Ga₂Al₂SbAs₃ (space group C2), point defect Zn_Al (next to 4 As), 1 of 12 replaced by DFT (PBEsol) → energy of substitution 0.71 eV
InAlSe₂Te (space group Cm), 2D sheet, 1 monolayer by PBE+D3(BJ) → formation enthalpy -0.43 eV/atom
monoclinic Li₂SO₄, (001) face, film thickness 8.0 Å by MACE-MPA-0 (machine-learned potential) → surface energy σ 0.28 J/m^2
β-ZrNCl, 2D sheet, number of layers: 3 by vdW-DF-cx → computed energy gap 1.77 eV; vs measured: bulk ZrNCl (R-3m): band gap = 2.5 eV